When rhombohedral Ge7Si6C (R3m, No. 160) (pressure: 8 GPa) is calculated with r2SCAN meta-GGA, the atomic volume is 18.5 Å^3/atom. When cubic VZrBaSrO6 (F-43m, No. 216) is calculated with vdW-DF-C09, the density of states N(E) averaged over approximately EF ± 0.2 eV is 0.326 states/eV per atom, the spin polarization around the Fermi energy is 90.50 % and the largest atomic spin magnetic moment is 0.881 μ_B. We ran TPSS on rorisite (CaFCl) (ε_biax = +1.2% in the (001) plane) and found that its calculated minimum direct band gap is 5.980 eV. We ran HSEsol on TiO2 (P42/mnm) (on the lattice of SnO2) and found that its calculated minimum direct band gap is 2.883 eV. In the lab, unstrained TiO2 (rutile, P42/mnm) shows a smallest direct gap of 3.2 eV. When hcp elemental iron is calculated with DFT-LDA, the atomic volume is 9.6 Å^3/atom. In experiments on Fe (Im-3m), the volume is 11.78 Å³/atom (diffraction). We ran r2SCAN+rVV10 on In2AgAu3Sn3 (P3m1) (on the lattice of In2CuAu3Sn3) and found that its calculated bandgap energy is 0.00 eV. We ran DFT (PBEsol) on hexagonal Ga3Fe2Ce (P6/mmm, No. 191) (remark: doubtful) and found that its net magnetization is 0.00 μB per atom. When brownmillerite Fe2Sr2O5 (Pbcm, No. 57) is calculated with DFT (PBEsol), the density of states N(E) averaged over approximately EF ± 0.4 eV is 0.443 states/eV per atom, the spin polarization around the Fermi energy is -36.81 % and the largest atomic spin magnetic moment is 3.332 μ_B. Measurements on Fe2Sr2O5 (Pnma) find an ordered moment of 4.5 μB (for Fe, 77 K). We ran r2SCAN meta-GGA on trigonal CuMg2 (P-3m1, No. 164) and found that its density of states N(E) averaged over approximately EF ± 0.2 eV is 0.328 states/eV per atom. We ran PET-OMat-S (machine-learned potential) on HfRuGe (Pnma) (remark: without LO-TO splitting) and found that its highest phonon wavenumber at q = 0 (without LO–TO splitting) is 273 1/cm. When rhombohedral Al2Ga5As4P3 (R3m, No. 160) is calculated with DFT (PBEsol), the electron effective mass is 0.09 mₑ. We ran r2SCAN+D3(BJ) on orthorhombic silicon monoselenide (Imma, No. 74) and found that its calculated minimum direct band gap is 0.235 eV. We ran r2SCAN meta-GGA on In3Ga2AsSb4 (R3m) (+0.5% biaxial strain in the (0001) plane) and found that its relative change in the (0001) interplanar spacing is -0.262 %. When rhombohedral Al5In2P6As (R3m, No. 160) is calculated with r2SCAN meta-GGA, the calculated bandgap energy is 1.56 eV. When orthorhombic Ca4Cs4AsPSb2 (Aem2, No. 39) (pressure: 4.5 GPa) is calculated with PBE0, the calculated bandgap energy is 3.02 eV. When trigonal IrRu (P-3m1, No. 164) (ε_biax = -2% in the (0001) plane) is calculated with WC, the calculated bandgap energy is 0.00 eV. We ran rSCAN on cubic nickel (Pm-3n, No. 223) and found that its net magnetization is 0.67 μB per atom. Measurements on Ni (Fm-3m) find a saturation moment per atom of 0.604 μB (extrapolated to 0 K). When Sc4ZrN (C2/c) is calculated with MACE-MPA-0 (machine-learned potential) (remark: without LO-TO splitting), the highest phonon wavenumber at q = 0 (without LO–TO splitting) is 409 1/cm. We ran HSE06 hybrid DFT on rhombohedral Ba2SbBr (R-3m, No. 166) (same cell size and shape as Ba2BiBr) and found that its second-order elastic constant C33 is 22.80 GPa, its second-order elastic constant C44 is 10.49 GPa, its νH is 0.258, its polycrystalline longitudinal sound velocity is 2.722 km s⁻¹, its speed of sound (shear waves, polycrystal) is 1.554 km s⁻¹ and its Debye temperature from elastic constants is 145.7 K. We ran HSE06 hybrid DFT on tetragonal FeHfSi (P4/nmm, No. 129) and found that its lowest zone-centre optic mode frequency (negative when imaginary) is 98.05 1/cm. We ran MACE-MPA-0 (machine-learned potential) on trigonal Mo3ZrSe2Te6 (P3m1, No. 156) (remark: doubtful: it includes the strain energy of another functional's geometry) and found that its heat of formation is -0.51 eV/atom. We ran r2SCAN meta-GGA on monoclinic Hf6SiGe5 (C2, No. 5) and found that its density of states N(E) averaged over approximately EF ± 0.4 eV is 0.319 states/eV per atom. We ran PET-OMat-S (machine-learned potential) on Nb4CrMoB4 (P4/m) and found that its K0 is 252 GPa. When TaMo15 (Pm-3m) (+1.5% biaxial strain in the (001) plane, other dimensions held) is calculated with DFT (PBEsol), the density of states N(E) averaged over approximately EF ± 0.4 eV is 0.622 states/eV per atom and the average in-plane stress (σxx + σyy)/2 (tensile > 0) is 9.226 GPa. When ZnSc2SnO6 (R3) is calculated with HSE06 hybrid DFT, the heat of formation is -2.67 eV/atom. We ran r2SCAN meta-GGA on tetragonal Ga2CuPSe2 (I-4m2, No. 119) (same cell size and shape as CuGa2AsSe2) and found that its median photon energy of the optical transitions is 4.241 eV. We ran GW (G0W0@r2SCAN) on monoclinic auric chloride (P21/c, No. 14) and found that its calculated bandgap energy is 3.15 eV. We ran r2SCAN+rVV10 on CaNi2Sb2O4Se2 (I4/mmm) (-1.2% uniaxial strain along [110]) and found that its atomic volume is 16.1 Å^3/atom. We ran HSE06+D3 on monoclinic C6H4BClF3PO2 (C2/c, No. 15) and found that its atomic volume is 13.8 Å^3/atom. We ran r2SCAN meta-GGA on monoclinic La2Ba2O5 (P21/c, No. 14) and found that its median photon energy of the optical transitions is 8.545 eV. We ran HSE06 hybrid DFT on Y3TaSe7 (Cmcm) (remark: doubtful: it includes the strain energy of another functional's geometry) and found that its heat of formation is -1.59 eV/atom. We ran PET-OMat-S (machine-learned potential) on cubic CsSbN2 (Fd-3m, No. 227) and found that its polycrystalline shear modulus in the Voigt-Reuss-Hill approximation is 30.08 GPa, its Young's modulus (Voigt–Reuss–Hill average) is 78.37 GPa, its second-order elastic constant C11 is 85.13 GPa, its second-order elastic constant C12 is 56.80 GPa, its second-order elastic constant C44 is 49.52 GPa and its νH is 0.303.